GaSbO4 in I41md, at 300 K; r2SCAN meta-GGA; phonon thermal conductivity 25 W/m·K; isotope-pure lattice thermal conductivity (LTC) 26 W/m·K; κL at 100 nm grain size 14 W/m·K; lattice component of thermal diffusivity 9.1 mm²/s; isochoric volumetric heat capacity 2.78 MJ/(m³ K); Cv-weighted anharmonic phonon linewidth as % of frequency 1.0
Rb₂GeS₃ in C2/m, No. 12, at 300 K; r2SCAN+rVV10; phonon thermal conductivity 0.70 W/m·K; isotope-pure lattice thermal conductivity (LTC) 0.71 W/m·K; κL at 100 nm grain size 0.63 W/m·K; lattice component of thermal diffusivity 0.55 mm²/s; isochoric volumetric heat capacity 1.28 MJ/(m³ K); Cv-weighted anharmonic phonon linewidth as % of frequency 6.0
CsMgSb in P4/nmm, No. 129, at 300 K; r2SCAN+rVV10; phonon thermal conductivity 2.4 W/m·K; isotope-pure lattice thermal conductivity (LTC) 2.4 W/m·K; κL at 100 nm grain size 1.6 W/m·K; lattice component of thermal diffusivity 2.1 mm²/s; isochoric volumetric heat capacity 1.12 MJ/(m³ K); Cv-weighted anharmonic phonon linewidth as % of frequency 1.5
BaAl₄As₂O₁₂ in I4/m, No. 87, at 600 K; r2SCAN meta-GGA; κ_lat (a axis) 5.2 W/m·K; lattice thermal conductivity along the b axis 5.2 W/m·K; κL along c 7.3 W/m·K
MgPtO₃ in R3c, No. 161, at 600 K; r2SCAN meta-GGA; κ_lat (a axis) 15 W/m·K; lattice thermal conductivity along the b axis 15 W/m·K; κL along c 19 W/m·K
Ba₃Lu₄O₉ in R3, No. 146, at 300 K; r2SCAN meta-GGA; κ_lat (a axis) 1.6 W/m·K; lattice thermal conductivity along the b axis 1.6 W/m·K; κL along c 1.8 W/m·K
GaSe in C2/m, at 300 K; r2SCAN+rVV10; phonon thermal conductivity 7.8 W/m·K; isotope-pure lattice thermal conductivity (LTC) 8.0 W/m·K; κL at 100 nm grain size 4.2 W/m·K; lattice component of thermal diffusivity 4.9 mm²/s; isochoric volumetric heat capacity 1.58 MJ/(m³ K); Cv-weighted anharmonic phonon linewidth as % of frequency 0.74; vs observed: GaSe (P-6m2): thermal conductivity 2 W/(m K) (single crystal, along c, 300 K, read from curves of Guseinov & Rasulov 1966)
BiGa₂S₄ in P4/nnc, No. 126, at 600 K; r2SCAN meta-GGA; κ_lat (a axis) 1.6 W/m·K; lattice thermal conductivity along the b axis 1.6 W/m·K; κL along c 3.5 W/m·K
dirhodium trioxide(II), at 600 K; r2SCAN meta-GGA; phonon thermal conductivity 20 W/m·K; isotope-pure lattice thermal conductivity (LTC) 20 W/m·K; κL at 100 nm grain size 13 W/m·K; lattice component of thermal diffusivity 5.3 mm²/s; isochoric volumetric heat capacity 3.72 MJ/(m³ K); Cv-weighted anharmonic phonon linewidth as % of frequency 0.89
CuScS₂ in Pnma, No. 62, at 300 K; r2SCAN meta-GGA; κ_lat (a axis) 2.1 W/m·K; lattice thermal conductivity along the b axis 2.4 W/m·K; κL along c 2.0 W/m·K
MnNbO3 in P-1, at 300 K; r2SCAN+U; κ_lat (a axis) 7.2 W/m·K; lattice thermal conductivity along the b axis 7.4 W/m·K; κL along c 6.0 W/m·K
MgIn₂HfO₆ in R3, No. 146, at 300 K; r2SCAN meta-GGA; κ_lat (a axis) 7.7 W/m·K; lattice thermal conductivity along the b axis 7.7 W/m·K; κL along c 8.1 W/m·K
Mn2CrO4 in C2/c, at 300 K; r2SCAN+U; phonon thermal conductivity 18 W/m·K; isotope-pure lattice thermal conductivity (LTC) 18 W/m·K; κL at 100 nm grain size 9.3 W/m·K; lattice component of thermal diffusivity 6.2 mm²/s; isochoric volumetric heat capacity 2.86 MJ/(m³ K); Cv-weighted anharmonic phonon linewidth as % of frequency 1.1
Sr₂P₂TeO₉ in P1̄, No. 2, at 300 K; r2SCAN meta-GGA; phonon thermal conductivity 1.4 W/m·K; isotope-pure lattice thermal conductivity (LTC) 1.4 W/m·K; κL at 100 nm grain size 1.3 W/m·K; lattice component of thermal diffusivity 0.68 mm²/s; isochoric volumetric heat capacity 2.10 MJ/(m³ K); Cv-weighted anharmonic phonon linewidth as % of frequency 3.5
Al₂TeSe₄ in I4/m, No. 87, at 600 K; r2SCAN+rVV10; κ_lat (a axis) 2.0 W/m·K; lattice thermal conductivity along the b axis 2.0 W/m·K; κL along c 3.1 W/m·K
Sr₃Y₂Ge₃O₁₂ in Ia3̄d, No. 230, at 600 K; r2SCAN meta-GGA; phonon thermal conductivity 2.3 W/m·K; isotope-pure lattice thermal conductivity (LTC) 2.5 W/m·K; κL at 100 nm grain size 2.0 W/m·K; lattice component of thermal diffusivity 0.83 mm²/s; isochoric volumetric heat capacity 2.73 MJ/(m³ K); Cv-weighted anharmonic phonon linewidth as % of frequency 3.3
HoAsO4 in I41/amd, at 600 K; r2SCAN meta-GGA; phonon thermal conductivity 5.4 W/m·K; isotope-pure lattice thermal conductivity (LTC) 5.4 W/m·K; κL at 100 nm grain size 4.0 W/m·K; lattice component of thermal diffusivity 1.9 mm²/s; isochoric volumetric heat capacity 2.91 MJ/(m³ K); Cv-weighted anharmonic phonon linewidth as % of frequency 2.9
Li₃SrMnN₃ in R3̄, No. 148, at 300 K; r2SCAN meta-GGA; phonon thermal conductivity 4.6 W/m·K; isotope-pure lattice thermal conductivity (LTC) 4.7 W/m·K; κL at 100 nm grain size 3.0 W/m·K; lattice component of thermal diffusivity 1.7 mm²/s; isochoric volumetric heat capacity 2.66 MJ/(m³ K); Cv-weighted anharmonic phonon linewidth as % of frequency 2.1
YPS (Y₂Si₂O₇) in Pnma, No. 62, at 300 K; r2SCAN meta-GGA; phonon thermal conductivity 5.8 W/m·K; isotope-pure lattice thermal conductivity (LTC) 5.9 W/m·K; κL at 100 nm grain size 3.8 W/m·K; lattice component of thermal diffusivity 2.6 mm²/s; isochoric volumetric heat capacity 2.23 MJ/(m³ K); Cv-weighted anharmonic phonon linewidth as % of frequency 1.5; vs observed: Y2Si2O7 (C2/m): thermal conductivity 6.3 W/(m K) (polycrystal, 295 K, steady-state thermoreflectance)
perovskite samarium manganite, at 600 K; r2SCAN+U; κ_lat (a axis) 2.9 W/m·K; lattice thermal conductivity along the b axis 4.0 W/m·K; κL along c 3.2 W/m·K
MgSb₂Se₄ in C2/m, No. 12, at 300 K; r2SCAN+rVV10; phonon thermal conductivity 2.2 W/m·K; isotope-pure lattice thermal conductivity (LTC) 2.2 W/m·K; κL at 100 nm grain size 1.6 W/m·K; lattice component of thermal diffusivity 1.5 mm²/s; isochoric volumetric heat capacity 1.40 MJ/(m³ K); Cv-weighted anharmonic phonon linewidth as % of frequency 2.9
SrGe₄O₉ in P321, No. 150, at 600 K; r2SCAN meta-GGA; phonon thermal conductivity 1.4 W/m·K; isotope-pure lattice thermal conductivity (LTC) 1.4 W/m·K; κL at 100 nm grain size 1.4 W/m·K; lattice component of thermal diffusivity 0.49 mm²/s; isochoric volumetric heat capacity 2.93 MJ/(m³ K); Cv-weighted anharmonic phonon linewidth as % of frequency 4.6
BaY₂Si₂O₇F₂ in P1̄, No. 2, at 600 K; r2SCAN meta-GGA; phonon thermal conductivity 1.8 W/m·K; isotope-pure lattice thermal conductivity (LTC) 1.8 W/m·K; κL at 100 nm grain size 1.6 W/m·K; lattice component of thermal diffusivity 0.65 mm²/s; isochoric volumetric heat capacity 2.80 MJ/(m³ K); Cv-weighted anharmonic phonon linewidth as % of frequency 4.2
Ba₃Nb₂O₂(PO₄)₄ in P1̄, No. 2, at 300 K; r2SCAN meta-GGA; κ_lat (a axis) 1.1 W/m·K; lattice thermal conductivity along the b axis 0.75 W/m·K; κL along c 0.82 W/m·K
Ba₂P₇I in P2₁/m, No. 11, at 300 K; r2SCAN+rVV10; phonon thermal conductivity 1.4 W/m·K; isotope-pure lattice thermal conductivity (LTC) 1.4 W/m·K; κL at 100 nm grain size 1.1 W/m·K; lattice component of thermal diffusivity 1.0 mm²/s; isochoric volumetric heat capacity 1.38 MJ/(m³ K); Cv-weighted anharmonic phonon linewidth as % of frequency 1.5
W₃MoSe₈ in P6̄m2, No. 187, at 300 K; r2SCAN+rVV10; phonon thermal conductivity 36 W/m·K; isotope-pure lattice thermal conductivity (LTC) 39 W/m·K; κL at 100 nm grain size 15 W/m·K; lattice component of thermal diffusivity 20 mm²/s; isochoric volumetric heat capacity 1.85 MJ/(m³ K); Cv-weighted anharmonic phonon linewidth as % of frequency 0.23
Ca₂Ti₃O₈ in C2/m, No. 12, at 300 K; r2SCAN meta-GGA; phonon thermal conductivity 3.1 W/m·K; isotope-pure lattice thermal conductivity (LTC) 3.1 W/m·K; κL at 100 nm grain size 2.5 W/m·K; lattice component of thermal diffusivity 1.2 mm²/s; isochoric volumetric heat capacity 2.54 MJ/(m³ K); Cv-weighted anharmonic phonon linewidth as % of frequency 7.2
β-plumbous oxide, at 300 K; r2SCAN+rVV10; κ_lat (a axis) 1.4 W/m·K; lattice thermal conductivity along the b axis 3.4 W/m·K; κL along c 7.2 W/m·K; vs observed: PbO (phase not stated): thermal conductivity 2.8 W/(m K) (298 K), thermal conductivity 2.77 W/(m K) (ceramic, 310.9 K, bulk density 7.98 g/cm3)
Na₂BeB₂O₅ in C2/c, No. 15, at 300 K; r2SCAN meta-GGA; κ_lat (a axis) 3.4 W/m·K; lattice thermal conductivity along the b axis 3.3 W/m·K; κL along c 2.6 W/m·K
Rb₂W₃O₉(TeO₃) in P31c, No. 159, at 600 K; r2SCAN meta-GGA; phonon thermal conductivity 0.91 W/m·K; isotope-pure lattice thermal conductivity (LTC) 0.91 W/m·K; κL at 100 nm grain size 0.89 W/m·K; lattice component of thermal diffusivity 0.38 mm²/s; isochoric volumetric heat capacity 2.42 MJ/(m³ K); Cv-weighted anharmonic phonon linewidth as % of frequency 7.0
zinc selenogallate (ZnGa₂Se₄) in P4̄2m, No. 111, at 600 K; r2SCAN meta-GGA; phonon thermal conductivity 4.7 W/m·K; isotope-pure lattice thermal conductivity (LTC) 4.8 W/m·K; κL at 100 nm grain size 3.1 W/m·K; lattice component of thermal diffusivity 2.8 mm²/s; isochoric volumetric heat capacity 1.70 MJ/(m³ K); Cv-weighted anharmonic phonon linewidth as % of frequency 1.6
HoVO4 in I41/a, at 600 K; r2SCAN meta-GGA; κ_lat (a axis) 3.7 W/m·K; lattice thermal conductivity along the b axis 3.7 W/m·K; κL along c 3.2 W/m·K